LaYRhCu, (110) film, about 10 Å thick by HSE06 (remark: doubtful) => electronic density of states near the Fermi level (within about 0.2 eV) 0.661 states/eV per atom
SrPt2GaAl in I-4m2, (100) surface, 10.5 Å film by WC => electronic density of states near the Fermi level (within about 0.2 eV) 0.465 states/eV per atom
VRu3Ge2(101) slab in P4/mmm, film thickness 8.5 Å by HSE06 => electronic density of states near the Fermi level (within about 0.2 eV) 0.390 states/eV per atom, spin polarization near the Fermi level 10.03 %, highest spin moment of any atom 0.789 Bohr magnetons
Sc2TiNbGe2 in P-4m2 by LDA => electronic density of states near the Fermi level (within about 0.2 eV) 0.875 states/eV per atom
MgY2S3, (100) film, ~8 Å thick ({110} of the parent cubic lattice), outermost Y replaced by Sc by PBEsol => electronic density of states near the Fermi level (within about 0.2 eV) 0.587 states/eV per atom
Cu4Al, (110) film, ~12 Å thick ({210} of the parent cubic lattice), outermost Cu replaced by Ni by HSE06 => electronic density of states near the Fermi level (within about 0.2 eV) 0.302 states/eV per atom
La2AgSi3(11-20) slab in P-6m2, film thickness 4.2 Å by LDA => electronic density of states near the Fermi level (within about 0.2 eV) 0.557 states/eV per atom
PdAu, (100) film, ~9 Å thick ({0001} of the parent hexagonal lattice), outermost Au replaced by Ag by r²SCAN => electronic density of states near the Fermi level (within about 0.2 eV) 0.599 states/eV per atom
W3Mo3Al2(10-10) slab in R32, film thickness 10.1 Å by PBEsol => electronic density of states near the Fermi level (within about 0.2 eV) 0.790 states/eV per atom
LaCo2SiP(100) slab in I4mm, film thickness 3.9 Å by PBEsol => electronic density of states near the Fermi level (within about 0.2 eV) 0.563 states/eV per atom, highest spin moment of any atom 0.000 Bohr magnetons
Ba4AgGe(001) slab in C2/c, film thickness 9.2 Å by HSE06 => electronic density of states near the Fermi level (within about 0.2 eV) 0.727 states/eV per atom
Ge2SbTe4(110) slab in C2/m, film thickness 7.8 Å by PBEsol => electronic density of states near the Fermi level (within about 0.2 eV) 0.416 states/eV per atom
Rh2Co in P-3m1, (10-10) surface, 6.8 Å film by r²SCAN => electronic density of states near the Fermi level (within about 0.2 eV) 1.141 states/eV per atom, spin polarization near the Fermi level -14.24 %, highest spin moment of any atom 2.224 Bohr magnetons
ZrAu2Al(110) slab in Fm-3m, film thickness 4.6 Å by r2SCAN+SOC => electronic density of states near the Fermi level (within about 0.2 eV) 0.756 states/eV per atom
Ti3Ir2NiInAl2(010) slab in Amm2, film thickness 6.2 Å by TASK => electronic density of states near the Fermi level (within about 0.2 eV) 0.953 states/eV per atom
Ti2Mo3(11-20) slab in R-3m, film thickness 11.0 Å by LDA => electronic density of states near the Fermi level (within about 0.2 eV) 1.070 states/eV per atom
MnFeGe in Pmmn, (010) surface, 9.4 Å film by LDA => electronic density of states near the Fermi level (within about 0.2 eV) 0.977 states/eV per atom, spin polarization near the Fermi level -40.27 %, highest spin moment of any atom 3.378 Bohr magnetons
HfTa5Mo6(001) slab in Immm, film thickness 6.8 Å by HSEsol => electronic density of states near the Fermi level (within about 0.2 eV) 0.764 states/eV per atom
Y4Ga2N(001) slab in I4/mmm, film thickness 7.4 Å by r2SCAN+D3(BJ)+SOC => electronic density of states near the Fermi level (within about 0.2 eV) 0.523 states/eV per atom
Zr2NiZn3(10-10) slab in P63/mmc, film thickness 13.2 Å by AM05 => electronic density of states near the Fermi level (within about 0.2 eV) 1.002 states/eV per atom
MgIn2Ga2 in P4/mbm by HSE06 => electronic density of states near the Fermi level (within about 0.2 eV) 0.458 states/eV per atom
α-Sr2VO4 in I4/mmm, (001) surface, 12.6 Å film by r²SCAN => electronic density of states near the Fermi level (within about 0.2 eV) 0.337 states/eV per atom, spin polarization near the Fermi level 97.93 %, highest spin moment of any atom 0.985 Bohr magnetons
NpAs2(100) slab in P4/nmm, film thickness 9.8 Å by PBEsol+SOC => electronic density of states near the Fermi level (within about 0.2 eV) 1.678 states/eV per atom, highest spin moment of any atom 3.054 Bohr magnetons, maximum absolute site-resolved orbital moment m_orb 3.328 Bohr magnetons
Ga3N2P in P3m1 by v2-sregTM => electronic density of states near the Fermi level (within about 0.2 eV) 0.061 states/eV per atom
MgLaAu2Zn2 in P-3m1, (11-20) surface, 6.7 Å film by AM05 => electronic density of states near the Fermi level (within about 0.2 eV) 0.687 states/eV per atom
TiNb, (110) film, about 10 Å thick, with aluminum in place of the outermost niobium by r²SCAN => electronic density of states near the Fermi level (within about 0.2 eV) 1.138 states/eV per atom
hcp Ru in P63/mmc, (10-11) surface, 4.1 Å film by HSEsol => electronic density of states near the Fermi level (within about 0.2 eV) 0.858 states/eV per atom
Mg2Hf2Ti(110) slab in I4/mmm, film thickness 8.5 Å by HSE06 => electronic density of states near the Fermi level (within about 0.2 eV) 0.677 states/eV per atom
Ir3Zn7 in C2/m by TASK => electronic density of states near the Fermi level (within about 0.2 eV) 0.252 states/eV per atom
MnCo3 in I4/mmm by PBEsol+SOC (remark: doubtful) => electronic density of states near the Fermi level (within about 0.2 eV) 1.268 states/eV per atom, highest spin moment of any atom 2.207 Bohr magnetons, maximum absolute site-resolved orbital moment m_orb 0.043 Bohr magnetons [experiment: Co0.75Mn0.25 (alloy, Fm-3m): ordered moment 0.6 μB (for Co, average moment)]
CaScNi2Al4 in Amm2, (010) surface, 10.0 Å film by HSE06 => electronic density of states near the Fermi level (within about 0.2 eV) 0.433 states/eV per atom
RuNi2Cu2Al5, (110) film, thickness t ≈ 8 Å (ordered-cell indices), Ti substitution at the outermost Al sites by optB88-vdW => electronic density of states near the Fermi level (within about 0.2 eV) 0.661 states/eV per atom